Calculations on Ni2CuSb in No. 225 with r2SCAN meta-GGA yield a formation energy of -0.06 eV/atom. With DFT-LDA, we obtain for Ta3NbAsBi3 in No. 8 (remark: doubtful: it includes the strain energy of another functional's geometry) a formation energy of 0.17 eV/atom. Calculations on RbNaCdTe2 in No. 119 with PET-MAD-S 1.6+D3(BJ) (machine-learned potential) yield an elastic constant C44 of 5.96 GPa, a Poisson's ratio (Hill average) of 0.289, a longitudinal speed of sound in a polycrystal of 2.644 km/s, a transverse speed of sound in a polycrystal of 1.440 km/s and an elastic Debye temperature of 148.4 K. With MACE-MPA-0 (machine-learned potential), we obtain for YCoF6 in No. 148 (remark: without LO-TO splitting) a highest zone-center phonon frequency of 517 cm-1. In experiments on MnCo2Si (Fm-3m), the volume is 11.09 Å³/atom (diffraction). Calculations on Heusler MnCo2Si in No. 225 with r2SCAN meta-GGA yield a volume of 10.9 Å³/atom. Calculations on Cs2Ba2AsSb in No. 99 with r2SCAN meta-GGA yield a volume of 49.5 Å³/atom. Calculations on Ba3HfZrTiO9 in P3m1 (+1% biaxial strain in the (0001) plane) with optB88-vdW yield a theoretical smallest direct gap of 2.589 eV. Calculations on Hf3FeCo2Pt6 in C2/m with MACE-MPA-0 (machine-learned potential) yield a volume of 15.3 Å³/atom.